Simulation summary

[r2SCAN meta-GGA] tetragonal AgAlSe4Ti in No. 82: E_form = -0.9 eV/atom
[GGA-PBEsol] tetragonal Mn2Mo3Ni3Pt2 in No. 123: a = 2.677 Å, c = 18.44 Å, density ρ = 12.11 g/cm³, mean nearest-neighbor separation = 2.588 Å, shortest bond length from Mo to its first coordination sphere = 2.611 Å, largest Mo–ligand distance in the first coordination shell = 2.765 Å
[r2SCAN meta-GGA] trigonal NiRh5 in No. 164: magnetic moment per atom = 0.2 μB/atom
[HSE06 hybrid DFT] trigonal Ba2MnO3 in No. 164, at p = 4 GPa (remark: doubtful: two programs disagree under PBEsol): calculated bandgap = 2.5 eV
[r2SCAN meta-GGA] monoclinic Ag4Ge2HgS7 in No. 9: volume per atom = 23 Å3/atom; vs experiment: volume 22.32 Å³/atom (diffraction)
[DFT-LDA] monoclinic F6GaH6InN2 in No. 8, under biaxial strain of +2% in the (001) plane: calculated lowest direct bandgap = 4.717 eV
[r²SCAN+D3(BJ)] Cs2AuAs in Cmcm, on the lattice of Cs2AuSb: me* = 0.30 m_e
[HSE06 hybrid DFT] Fe3Ni2 in P4/mmm: calculated bandgap = 0.0 eV
[DFT-LDA] hexagonal Ge2NiY6 in No. 189, under biaxial strain of +2% in the (10-10) plane: mean density of states in a window of roughly ±0.2 eV centred on EF = 1.391 states/eV per atom
[mTASK] tetragonal As3GaIn3P in No. 123, under biaxial strain of -1.2% in the (001) plane: mean density of states in a window of roughly ±0.2 eV centred on EF = 0.455 states/eV per atom
[PET-OMat-S (machine-learned potential)] triclinic Ba2MnN3 in No. 2: Hill shear modulus = 29.44 GPa, Young's modulus (Voigt–Reuss–Hill average) = 77.42 GPa, ν (Hill average) = 0.315, polycrystalline longitudinal sound velocity = 4.406 km s⁻¹, isotropic aggregate VS = 2.290 km s⁻¹, θD from elastic constants = 289.4 K
[r²SCAN+D3(BJ)] tetragonal FNS in No. 114 (remark: doubtful: two programs disagree under rev-vdW-DF2): volume per atom = 14 Å3/atom
[r2SCAN meta-GGA] orthorhombic AlCu2Fe4Hf4In3Rh2 in No. 42, under biaxial strain of +0.5% in the (001) plane: mean density of states in a window of roughly ±0.4 eV centred on EF = 0.648 states/eV per atom, electron spin polarization in an energy window around EF = -10.50 %, largest local spin magnetic moment μ_spin = 2.185 μ_B
[HSE06+D3] N in R-3c (remark: doubtful: two programs disagree under rev-vdW-DF2): volume per atom = 21 Å3/atom
[SevenNet-0 (machine-learned potential)] orthorhombic Mn4MoTi3 in No. 69: volume per atom = 13 Å3/atom
[HSE06@PBE] tin disulfide, sheet, +1.2% equibiaxial in-plane strain: ionization potential = 7.5 eV
[PET-MAD-S 1.6 (machine-learned potential)] monoclinic F8Ga2Ti in No. 12: lowest ω_opt(Γ) (< 0 if imaginary) = 35.63 cm⁻¹
[GGA-PBEsol] hexagonal yttrium heptatantalate in No. 188, under biaxial strain of +0.5% in the (0001) plane: volume per atom = 12 Å3/atom
[GGA-PBEsol] orthorhombic BInIr2 in No. 63, uniaxial strain ε = +1% along [010]: total energy per atom referenced to zero strain = 1.089 meV atom⁻¹, uniaxial stress (tension positive) = 2.591 GPa
[PET-OMat-S (machine-learned potential)] rhombohedral Al7Ta6 in No. 166, uniaxial strain ε = -1% along [11-20]: total energy per atom referenced to zero strain = 1.220 meV atom⁻¹, uniaxial stress (tension positive) = -2.445 GPa
[rVV10] Na2OsCl6 in R-3, -1.5% biaxial strain in the (0001) plane (remark: doubtful): calculated bandgap = 0.0 eV
[revPBE0] tetragonal AsBa3Br2Cl in No. 123, fixed Sr3AsClBr2 cell: calculated lowest direct bandgap = 1.822 eV
[r2SCAN meta-GGA] orthorhombic Al5GeRu4 in No. 65: volume per atom = 14 Å3/atom
[revTPSS] tetragonal Ac2HfN2Se2 in No. 139 (remark: doubtful): me* = 0.28 m_e